Task: estimate the PBEsol result for CoNiBe2 in Fm-3m.
Answer: density 6.64 g cm⁻³ and DOS at the Fermi level 0.36 per eV per atom

Task: estimate the r2SCAN result for AlZnTi in Cmmm, No. 65.
Answer: atomic volume 15.3 Å³/atom

Task: estimate the r2SCAN result for CdY₃O in Pm-3m, No. 221.
Answer: E_f -1.46 eV per atom

Q: What does r2SCAN give for Ru₂ThB₂ in Fddd, No. 70?
A: The density is 10.19 g cm⁻³, the ΔE vs. competing phases is -51 meV per atom, the E_coh per atom is 6.82 eV per atom and the DOS at the Fermi level is 0.28 per eV per atom.

Q: What does r2SCAN give for GaCaN in P4/nmm, No. 129?
A: The phonon-limited resistivity at 300 K along the most conductive direction (r2SCAN) is 9.96 μΩ·cm.

Q: What does optB86b-vdW give for Y₂CaS₂F₄ in I4mm, No. 107?
A: The atomic volume is 15.9 Å³/atom.

Task: estimate the DD-r2SCANH with spin-orbit coupling result for ScBa₂HO₃ in P4/nmm, No. 129.
Answer: difference between the lowest direct and fundamental band gaps (E_dir − Eg) in DD-r2SCANH 0.17 eV

Q: What does r2SCAN give for AgTlTe in Pnma, No. 62?
A: The E_f is -0.26 eV per atom.
In experiments on it, the formation enthalpy is -62.8 kJ/mol, or -0.217 eV/atom (298 K, EMF).